First-principles data

At the DFT (r2SCAN) level, MgRh2Al2 (space group P4/mbm) shows a Vzz(Mg) of 1.08 ×10²¹ V/m², an EFG asymmetry (Mg) of 0.00, an abs(CQ) for Mg of 5.19 MHz, a position of the highest-frequency peak in the magnesium NQR spectrum of 1.56 MHz, a Vzz(Rh) of -10.2 ×10²¹ V/m² and an EFG asymmetry (Rh) of 0.11. At the DFT (r2SCAN) level, RbTl2ScF6 (space group P2_1/c) shows a Vzz(Rb) of -5.77 ×10²¹ V/m², an EFG asymmetry (Rb) of 0.24, an abs(CQ) for Rb of 18.6 MHz, a position of the highest-frequency peak in the rubidium NQR spectrum of 9.41 MHz, a Vzz(Tl) of 3.04 ×10²¹ V/m² and an EFG asymmetry (Tl) of 0.81. At the DFT (r2SCAN) level, LaFe10Si2 (space group Immm) shows a Vzz(La) of 11.5 ×10²¹ V/m², an EFG asymmetry (La) of 0.09, an abs(CQ) for La of 57.3 MHz, a position of the highest-frequency peak in the lanthanum NQR spectrum of 12.3 MHz, a Vzz(Si) of -2.44 ×10²¹ V/m² and an EFG asymmetry (Si) of 0.97. At the DFT (r2SCAN) level, WMo6Cr (space group P4/mmm) shows a Vzz(Cr) of 0.16 ×10²¹ V/m², an EFG asymmetry (Cr) of 0.00, an abs(CQ) for Cr of 0.589 MHz and a position of the highest-frequency peak in the chromium NQR spectrum of 0.294 MHz. At the r²SCAN+rVV10 level, CsKUS3 (space group C2/c) shows a Vzz(Cs) of -3.60 ×10²¹ V/m², an EFG asymmetry (Cs) of 0.71, an abs(CQ) for Cs of 0.298 MHz, a position of the highest-frequency peak in the cesium NQR spectrum of 0.061 MHz, a Vzz(K) of 1.64 ×10²¹ V/m² and an EFG asymmetry (K) of 0.53. At the DFT (r2SCAN) level, Sr3Ir4Ge4 (space group I-43m) shows a Vzz(Sr) of -16.1 ×10²¹ V/m², an EFG asymmetry (Sr) of 0.00, an abs(CQ) for Sr of 119 MHz, a position of the highest-frequency peak in the strontium NQR spectrum of 19.8 MHz, a Vzz(Ge) of -11.3 ×10²¹ V/m² and an EFG asymmetry (Ge) of 0.00. At the DFT (r2SCAN) level, Zr3NiGe3 (space group C2/m) shows a Vzz(Ni) of -1.82 ×10²¹ V/m², an EFG asymmetry (Ni) of 0.81, an abs(CQ) for Ni of 7.14 MHz and a position of the highest-frequency peak in the nickel NQR spectrum of 3.94 MHz. At the r²SCAN+rVV10 level, SrAu2SiTe4 (space group I222) shows a Vzz(Sr) of -3.77 ×10²¹ V/m², an EFG asymmetry (Sr) of 0.36, an abs(CQ) for Sr of 27.8 MHz, a position of the highest-frequency peak in the strontium NQR spectrum of 4.59 MHz, a Vzz(Si) of 0.58 ×10²¹ V/m² and an EFG asymmetry (Si) of 0.90. At the r²SCAN+rVV10 level, TiTeSe (space group P2_1/m) shows a Vzz(Se) of 3.64 ×10²¹ V/m² and an EFG asymmetry (Se) of 0.79. According to DFT (r2SCAN), LiRhH3 (space group Pm-3m) has a Vzz(Li) of 0.00 ×10²¹ V/m², a Vzz(Rh) of 0.00 ×10²¹ V/m², a Vzz(H) of 1.62 ×10²¹ V/m², an EFG asymmetry (H) of 0.00, an abs(CQ) for H of 0.112 MHz and a position of the highest-frequency peak in the hydrogen NQR spectrum of 0.084 MHz. At the r²SCAN+rVV10 level, C14H18ClCuN4S2 (space group P-1) shows a Vzz(Cu) of 4.52 ×10²¹ V/m², an EFG asymmetry (Cu) of 0.31, an abs(CQ) for Cu of 24.0 MHz, a position of the highest-frequency peak in the copper NQR spectrum of 12.2 MHz, a Vzz(Cl) of 5.99 ×10²¹ V/m² and an EFG asymmetry (Cl) of 0.56. According to DFT (r2SCAN), Ca2MgUS6 (space group P2_1/c) has a Vzz(Ca) of -1.73 ×10²¹ V/m², an EFG asymmetry (Ca) of 0.84, an abs(CQ) for Ca of 1.71 MHz, a position of the highest-frequency peak in the calcium NQR spectrum of 0.339 MHz, a Vzz(Mg) of 0.27 ×10²¹ V/m² and an EFG asymmetry (Mg) of 0.77. According to r²SCAN+U, RbK2CeBr6 (space group P21/c) has a Vzz(Rb) of -2.02 ×10²¹ V/m², an EFG asymmetry (Rb) of 0.41, an abs(CQ) for Rb of 6.51 MHz, a position of the highest-frequency peak in the rubidium NQR spectrum of 3.35 MHz, a Vzz(K) of 1.10 ×10²¹ V/m² and an EFG asymmetry (K) of 0.65. According to DFT (r2SCAN), Ba4Zn3Ga (space group Pmm2) has a Vzz(Ga) of 5.47 ×10²¹ V/m², an EFG asymmetry (Ga) of 0.76, an abs(CQ) for Ga of 22.6 MHz and a position of the highest-frequency peak in the gallium NQR spectrum of 12.3 MHz. According to DFT (r2SCAN), LaRh2Sn2 (space group I4/mmm) has a Vzz(Sn) of 8.53 ×10²¹ V/m² and an EFG asymmetry (Sn) of 0.00. At the DFT (r2SCAN) level, La2Rh4Ge3 (space group Cmce) shows a Vzz(La) of 6.22 ×10²¹ V/m², an EFG asymmetry (La) of 0.78, an abs(CQ) for La of 31.0 MHz and a position of the highest-frequency peak in the lanthanum NQR spectrum of 6.22 MHz. According to DFT (r2SCAN), Cd4Al6MoO16 (space group I-43m) has a Vzz(Mo) of 0.00 ×10²¹ V/m². At the r²SCAN+rVV10 level, TlAuPuTe3 (space group Cmcm) shows a Vzz(Tl) of -3.10 ×10²¹ V/m² and an EFG asymmetry (Tl) of 0.30. According to r²SCAN+rVV10, SrCaMnSe3 (space group Cmcm) has a Vzz(Sr) of -3.09 ×10²¹ V/m², an EFG asymmetry (Sr) of 0.14, an abs(CQ) for Sr of 22.8 MHz, a position of the highest-frequency peak in the strontium NQR spectrum of 3.79 MHz, a Vzz(Ca) of 0.85 ×10²¹ V/m² and an EFG asymmetry (Ca) of 0.06. According to DFT (r2SCAN), Zr6Sn2P (space group P-62m) has a Vzz(Sn) of 9.64 ×10²¹ V/m², an EFG asymmetry (Sn) of 0.00, a Vzz(P) of -2.18 ×10²¹ V/m² and an EFG asymmetry (P) of 0.00. According to DFT (r2SCAN), KCrO3Cl (space group P2_1/c) has a Vzz(K) of 1.54 ×10²¹ V/m², an EFG asymmetry (K) of 0.98, an abs(CQ) for K of 2.24 MHz, a position of the highest-frequency peak in the potassium NQR spectrum of 1.29 MHz, a Vzz(Cr) of 5.66 ×10²¹ V/m² and an EFG asymmetry (Cr) of 0.11. According to r²SCAN+rVV10, Te (space group R-3m) has a Vzz(Te) of -3.14 ×10²¹ V/m² and an EFG asymmetry (Te) of 0.00. As measured, Te (P3121) has a field gradient asymmetry of 0.64 (for Te, at 4.2 K, by Mössbauer spectroscopy, on a single crystal). According to r²SCAN+rVV10, Rb4MnAs2S8 (space group P-1) has a Vzz(Mn) of 1.70 ×10²¹ V/m², an EFG asymmetry (Mn) of 0.50, an abs(CQ) for Mn of 13.5 MHz and a position of the highest-frequency peak in the manganese NQR spectrum of 3.89 MHz. At the DFT (r2SCAN) level, Pt2CuB (space group Cmcm) shows a Vzz(Cu) of 3.54 ×10²¹ V/m², an EFG asymmetry (Cu) of 0.02, an abs(CQ) for Cu of 18.8 MHz, a position of the highest-frequency peak in the copper NQR spectrum of 9.42 MHz, a Vzz(B) of 0.16 ×10²¹ V/m² and an EFG asymmetry (B) of 0.33. According to r²SCAN+rVV10, FrRbO2 (space group C2/c) has a Vzz(O) of 29.2 ×10²¹ V/m², an EFG asymmetry (O) of 0.04, an abs(CQ) for O of 18.1 MHz and a position of the highest-frequency peak in the oxygen NQR spectrum of 5.42 MHz. At the r²SCAN+rVV10 level, C5H3AgN6 (space group P2_1/c) shows a Vzz(Ag) of 12.2 ×10²¹ V/m² and an EFG asymmetry (Ag) of 0.59. According to DFT (r2SCAN), HfZr12Al3 (space group P4/mmm) has a Vzz(Hf) of -9.53 ×10²¹ V/m², an EFG asymmetry (Hf) of 0.00, an abs(CQ) for Hf of 777 MHz and a position of the highest-frequency peak in the hafnium NQR spectrum of 166 MHz. At the r²SCAN+rVV10 level, RbKGeSe2S (space group C2/m) shows a Vzz(S) of -14.7 ×10²¹ V/m², an EFG asymmetry (S) of 0.48, an abs(CQ) for S of 24.6 MHz and a position of the highest-frequency peak in the sulfur NQR spectrum of 12.8 MHz. According to r²SCAN+rVV10, Sr5Ge2P6 (space group Pbam) has a Vzz(Ge) of -4.84 ×10²¹ V/m², an EFG asymmetry (Ge) of 0.74, an abs(CQ) for Ge of 22.9 MHz and a position of the highest-frequency peak in the germanium NQR spectrum of 3.65 MHz. According to DFT (r2SCAN), Zr2TiRu3 (space group P4/mmm) has a Vzz(Zr) of -0.12 ×10²¹ V/m², an EFG asymmetry (Zr) of 0.00, an abs(CQ) for Zr of 0.516 MHz, a position of the highest-frequency peak in the zirconium NQR spectrum of 0.155 MHz, a Vzz(Ti) of -0.68 ×10²¹ V/m² and an EFG asymmetry (Ti) of 0.00. At the DFT (r2SCAN) level, CaY2Pd (space group Cmcm) shows a Vzz(Ca) of 1.40 ×10²¹ V/m², an EFG asymmetry (Ca) of 0.66, an abs(CQ) for Ca of 1.38 MHz, a position of the highest-frequency peak in the calcium NQR spectrum of 0.283 MHz, a Vzz(Y) of -2.67 ×10²¹ V/m² and an EFG asymmetry (Y) of 0.63. At the r²SCAN+rVV10 level, Sr6PtP2N (space group P2_1/c) shows a Vzz(P) of 1.90 ×10²¹ V/m², an EFG asymmetry (P) of 0.94, a Vzz(N) of 1.40 ×10²¹ V/m², an EFG asymmetry (N) of 0.98, an abs(CQ) for N of 0.692 MHz and a position of the highest-frequency peak in the nitrogen NQR spectrum of 0.687 MHz.